DFT results

[DFT (PBE)] GaAl4P5 (I-4, no. 82): volume = 20.9 Å³/atom
[DFT (PBE)] ZrTaSi2 (P2_1/m, no. 11), under uniaxial strain of -2.4% in the [001] direction: volume = 16.3 Å³/atom
[DFT (PBEsol)] CdZnS2 (R3m, no. 160): volume = 21.9 Å³/atom
[MACE-MPA-0 (machine-learned potential)] PbZn5S2Se4 (Cm, no. 8): volume = 24.8 Å³/atom
[DFT (PBE)] Ta7Fe6B8 (P6/m, no. 175): volume = 10.8 Å³/atom
[rVV10] SbBN2 (Cm): volume = 13.2 Å³/atom
[MACE-MPA-0 (machine-learned potential)] nickel digermanide (NiGe2) (P-3m1, no. 164): volume = 15.7 Å³/atom
[GFN1-xTB (tight binding)] TaSi3C2Ge2 (Cmm2, no. 35), at 5 gigapascals: volume = 14.9 Å³/atom
[DFT-LDA] GeSc2Se2Te2 (Imm2, no. 44): volume = 24.8 Å³/atom
[PET-OMat-S (machine-learned potential)] Y3Sc2BN6 (P2/m): volume = 12.7 Å³/atom
[DFT (PBE)] TaNb3C2N2 (C2/m, no. 12), +1.5% equibiaxial strain in (100): volume = 11.2 Å³/atom
[MACE-MPA-0 (machine-learned potential)] Cu2InAlO4 (P-3m1, no. 164): volume = 12.3 Å³/atom
[EAM (force field)] Ni2AuAg (Pmm2, no. 25), under uniaxial strain of -2% in the [100] direction: volume = 14.3 Å³/atom
[PET-MAD-S 1.6 (machine-learned potential)] CrTeO6 (P4mm), at 20 GPa: volume = 11.7 Å³/atom
[r2SCAN meta-GGA] TaSiC2 (P6_3mc, no. 186), at 9 gigapascals: volume = 11.8 Å³/atom
[r2SCAN meta-GGA] zirconium germanate (ZrGeO4) (I-4m2, no. 119): volume = 12.4 Å³/atom; vs experiment: ZrGeO4 (I41/a): volume 10.41 Å³/atom (diffraction)
[DFT (PBE)] Sn2Ge7Si3 (P3m1, no. 156): volume = 24.8 Å³/atom
[DFT (PBEsol)] hcp cadmium (P6_3/mmc, no. 194): volume = 20.9 Å³/atom; vs experiment: volume 21.59 Å³/atom (diffraction)
[DFT (PBE)] rhenium (Re) (P6_3/mmc, no. 194), under uniaxial strain of +3% in the [0001] direction: volume = 15.2 Å³/atom
[PET-MAD-S 1.6+D3(BJ) (machine-learned potential)] InGaSb2 (Cm, no. 8): volume = 31.4 Å³/atom
[DFT (PBEsol)] Ru5PdGe2Si (Amm2, no. 38): volume = 14.0 Å³/atom
[MACE-MPA-0 (machine-learned potential)] Hf2CSi (R-3m, no. 166), at 8 gigapascals: volume = 14.9 Å³/atom
[r2SCAN meta-GGA] zinc telluride (ZnTe) (P6_3mc, no. 186): volume = 28.6 Å³/atom; vs experiment: ZnTe (F-43m): volume 28.22 Å³/atom (diffraction)
[PET-OMat-S+D3(BJ) (machine-learned potential)] GeSi2O6 (C222, no. 21), under uniaxial strain of -1% in the [100] direction: volume = 14.6 Å³/atom
[r²SCAN+D3(BJ)] 2H-aluminum nitride, -0.75% equibiaxial strain in (0001): volume = 10.2 Å³/atom; vs experiment: unstrained AlN (P63mc): volume 10.43 Å³/atom (diffraction)
[DFT (PBEsol)] K2PdCl4 (P4/mmm), +0.75% biaxial strain in the (001) plane: volume = 28.8 Å³/atom; vs experiment: unstrained K2PdCl4 (P4/mmm): volume 28.77 Å³/atom (diffraction)
[DFT (PBEsol)] Y2GeSiO7 (Cm, no. 8): volume = 13.5 Å³/atom
[r²SCAN+rVV10] MgCdTe2 (R3m, no. 160): volume = 34.0 Å³/atom
[PET-OMat-S (machine-learned potential)] HfTi3Si4 (Pm): volume = 15.5 Å³/atom
[MACE-MPA-0 (machine-learned potential)] Li4Cu2GeSb (P-4m2, no. 115), +1.2% equibiaxial strain in (100): volume = 14.9 Å³/atom
[SevenNet-0 (machine-learned potential)] NiIrCo (P3m1, no. 156): volume = 12.4 Å³/atom
[DFT (PBE)] inverse Heusler Fe2NiSi, at 20 gigapascals: volume = 10.4 Å³/atom